DFT results

compound	symmetry	system	method	result	experiment
CuFe3O6	C2, #5	-	r²SCAN	net spin moment 0.1 μ_B/atom	-
PtBr4	I-43m, #217	-	r²SCAN+rVV10	net spin moment 0.0 μ_B/atom	-
YSc4Si3	P1	-	PBE	volumetric mass density 3.54 g/cm³; decomposition energy (negative if stable) 26 meV/atom; cohesive energy 5.03 eV/atom; density of states at the Fermi level 0.68 per eV per atom	-
Cs3MgCl5	I4/mcm, #140	-	r²SCAN+rVV10	net spin moment 0.0 μ_B/atom	-
Cs2PbPdCl6	Fm-3m, #225	-	r²SCANh	computed direct gap Eg^dir 1.59 eV; volumetric mass density 4.33 g/cm³	-
La2Co17	R-3m	transition: Curie	PBE force theorem, Monte Carlo	TC (magnetic force theorem) 1183 K	-
NbMoC2 (10-14)	R-3m, #166	-	r²SCAN	E_vac − EF 4.0 eV	-
TaReGe	Pnma, #62	-	PBE	net spin moment 0.0 μ_B/atom	-
LaCuOSe	P4/nmm, #129	-	PBE	atomic volume 18 Å³ per atom	volume 18.19 Å³/atom (diffraction)
Na2BiSb	P212121, #19	-	r²SCAN+rVV10	net spin moment 0.0 μ_B/atom	-
PaUHf	P63/mmc	-	r²SCAN	atomic volume 23 Å³ per atom	-
CaIn4Cl6	P4/mnc, #128	-	r²SCAN+rVV10	formation energy -1.5 eV/atom	-
Zr2Ta3Os3Ir2	Immm, #71	-	PBE	volumetric mass density 16.15 g/cm³; decomposition energy (negative if stable) -16 meV/atom; cohesive energy 8.21 eV/atom; density of states at the Fermi level 0.43 per eV per atom	-
Ba2AcBiO6	I4/m	-	HSE06	computed direct gap Eg^dir 4.08 eV; volumetric mass density 7.65 g/cm³	-
CsSrI3	Cmcm, #63	-	HSE06	computed VBM–CBM gap 4.8 eV	-
Na2MnO3	C2/m, #12	transition: Néel	r²SCAN fit to orders	paramagnetic Curie temperature θp by total-energy mapping of magnetic orders -91 K	-
TlLaOSe	R-3m, #166	-	r²SCAN+rVV10	computed VBM–CBM gap 1.9 eV	-
Ag2HgSnTe4	I-4, #82	-	r²SCAN+rVV10	net spin moment 0.0 μ_B/atom	-
Sr4Ni2O3(AsO4)2	R-3m, #166	-	r²SCAN	atomic volume 13 Å³ per atom	-
LaBeCl5	P-1	-	r²SCAN+rVV10	net spin moment 0.0 μ_B/atom	-
BaLaMnO4	I4mm	double counting: following, kelvin: 600	PBEsol+DMFT at 600 K	relative DMFT spectral weight of the magnetic ions at the poorer gap edge (taken as 0 for no gap or a gap set by a wide band) 59 %	-
OsAsSe	P21/c	-	HSE06	computed direct gap Eg^dir 1.90 eV	-
FrRbHfF6	Cm, #8	-	r²SCAN	net spin moment 0.0 μ_B/atom	-
VTcCl6	P-31m, #162	-	r²SCAN+U+rVV10	formation energy -1.2 eV/atom	-